Simulation summary

r²SCAN gives Y₂SbTe (P4/mmm, #123) a cell volume per atom of 29.5 Å^3/atom.

PET-OMat-S (machine-learned potential) predicts that CoFe₇ (Fmmm, #69) has a cell volume per atom of 10.7 Å^3/atom.

PET-OMAD-S (machine-learned potential) gives AlGa₂Zr₆ (P-62m, #189) a cell volume per atom of 20.3 Å^3/atom.

HSE predicts that NbTl₂CsTe₃Se (Cm, #8) has a cell volume per atom of 39.7 Å^3/atom.

MS-B86bl gives Ag₂SiSTe₂ (Cmc2₁, #36) a cell volume per atom of 27.0 Å^3/atom.

r²SCAN+D4 predicts that ZnLiRbO₂ (C2/m, #12) has a cell volume per atom of 13.5 Å^3/atom.

r²SCAN gives CuPdHf (I4mm, #107) a cell volume per atom of 15.9 Å^3/atom.

PET-OMat-S (machine-learned potential) gives hexagonal SnNi₃ a cell volume per atom of 12.9 Å^3/atom. When SnNi3 (P63/mmc) is measured, the volume is 12.89 Å³/atom (diffraction).

r²SCAN predicts that Fe₂Y₅ (C2/c, #15) has a cell volume per atom of 24.9 Å^3/atom.

PET-OMAD-S (machine-learned potential) gives Al₄GaInSb₂As₄ (Cm, #8) a cell volume per atom of 25.7 Å^3/atom.

GGA-PBEsol gives SnZnTaMg (P-1, #2) a cell volume per atom of 17.8 Å^3/atom.

r²SCAN predicts that Sn₂GeC (P-4m2, #115) has a cell volume per atom of 21.9 Å^3/atom.

PET-OMat-S (machine-learned potential) predicts that GaZn₃La₄ (R-3m, #166) has a cell volume per atom of 26.7 Å^3/atom.

PET-MAD-S 1.6 (machine-learned potential) predicts that Ga2Al3PAs4 (Imm2) has a cell volume per atom of 22.4 Å^3/atom.

SevenNet-l3i5 (machine-learned potential) gives Ag₅Pt₂Ni₂ (Immm, #71) a cell volume per atom of 16.1 Å^3/atom.

r²SCAN predicts that GeO₂ (germanium(IV) oxide) (Pna2₁, #33) has a cell volume per atom of 15.4 Å^3/atom. Experiment gives GeO2 (P42/mnm) a volume of 9.26 Å³/atom (diffraction).

SevenNet-l3i5 (machine-learned potential) gives Pd₃Zr₃GeSi₂ (Imm2, #44) a cell volume per atom of 19.2 Å^3/atom.

rev-vdW-DF2 gives Sn₄TiS₈Se₂ (C2/m, #12) a cell volume per atom of 23.0 Å^3/atom.

r²SCAN+D3(BJ)-ATM predicts that Mg2IrAl3 (P63/mmc) has a cell volume per atom of 16.4 Å^3/atom.

BEEF-vdW gives Zr3Ir (Pm-3n) a cell volume per atom of 20.0 Å^3/atom. In experiments on Zr3Ir (I-42m), the volume is 20.59 Å³/atom (diffraction).

r²SCAN+rVV10 gives AlPtLa₂ (R3m, #160) a cell volume per atom of 24.5 Å^3/atom.

HSE gives RbAg3Se2 (C2/m) a cell volume per atom of 25.7 Å^3/atom. When it is measured, the volume is 24.75 Å³/atom (diffraction).

HISS gives Ru₃TaSi₂ (P4/mmm, #123) a cell volume per atom of 13.1 Å^3/atom.

GGA-PBEsol predicts that SrSeO₄ (strontium selenate) (Cmcm, #63) has a cell volume per atom of 15.7 Å^3/atom. When SrSeO4 (P21/c) is measured, the volume is 14.52 Å³/atom (diffraction).

r²SCAN gives Mo₅Ta₇W₄ (P-43m, #215) a cell volume per atom of 16.6 Å^3/atom.

mBEEF gives Nb2C (P-3m1) a cell volume per atom of 13.9 Å^3/atom.

GGA-PBEsol gives Sn₃In₈ (C2/m, #12) a cell volume per atom of 25.8 Å^3/atom.

HSE predicts that Ga₂AgPd₆ (Fmmm, #69) has a cell volume per atom of 15.0 Å^3/atom.

PET-OMAD-S (machine-learned potential) gives AgCuPt₁₂Zr₂ (I4/mmm, #139) a cell volume per atom of 15.3 Å^3/atom.

SevenNet-0 (machine-learned potential) predicts that Ni₈PtPdCo₂ (C2/m, #12) has a cell volume per atom of 11.7 Å^3/atom.

r²SCAN gives Ru₂PbO₆ (P-31m, #162) a cell volume per atom of 13.3 Å^3/atom.

GGA-PBEsol gives GaKSe₂ (C2/c, #15) a cell volume per atom of 29.2 Å^3/atom.